First-principles data

Nb2Si2SbTe (space group P4mm)
functional: r²SCAN
bulk modulus: 117 GPa

IrMg3O6 (space group R-3)
functional: r²SCAN
remark: the magnetic order is undecided
largest atomic moment: 1.12 μB
magnetisation: 0.00 T

Al2Zn2O5 (space group C2/m)
functional: r²SCAN
formation energy: -2.51 eV/atom

SnNi3O5 (space group Pm)
functional: r2SCAN+U+rVV10
volume: 10.1 Å³/atom

GeO2 (space group P21/c)
functional: HSE06
calculated least direct gap: 3.88 eV
density: 6.33 g/cm³
energy above competing phases: 28 meV/atom
measured: GeO2 (amorphous): density 3600 kg/m³; GeO2 (rutile, P42/mnm): band gap 4.68 eV (10 K, optical absorption)

Fe3Mn4 (space group I4/mmm)
functional: r²SCAN
formation energy: 0.04 eV/atom

AlMgLuLa (space group F-43m)
functional: r²SCAN
shear modulus: 35 GPa
Young's modulus: 86 GPa

GaTi4B6 (space group P-6m2)
functional: r²SCAN
density: 4.91 g/cm³
energy above competing phases: 7 meV/atom
cohesive energy: 6.34 eV/atom
states at Fermi level: 0.18 per eV per atom

Sn (space group P6122), NM calculation
functional: r²SCAN
formation energy: 0.04 eV/atom
measured: Sn (grey tin, Fd-3m): formation enthalpy -2.09 kJ/mol, or -0.0217 eV/atom (298 K, relative to white tin)

RhC2O5 (space group Pca21)
functional: r2SCAN+rVV10
formation energy: -1.16 eV/atom

BiAs (space group R-3m)
functional: r2SCAN+rVV10
density: 8.20 g/cm³
energy above competing phases: 71 meV/atom
cohesive energy: 2.78 eV/atom
states at Fermi level: 0.08 per eV per atom

Ga2HfO3 (space group P21/c)
functional: r²SCAN
volume: 13.7 Å³/atom

InZrTaN4 (space group Pnma)
functional: r²SCAN
density: 8.73 g/cm³
cohesive energy: 5.98 eV/atom

MnRu (space group Pmma), no spin
functional: r²SCAN
formation energy: 0.25 eV/atom

VSb2Se7 (space group C2/m)
functional: r2SCAN+rVV10
volume: 26.1 Å³/atom

Hf3TiN5 (space group C2/m)
functional: r²SCAN
volume: 12.2 Å³/atom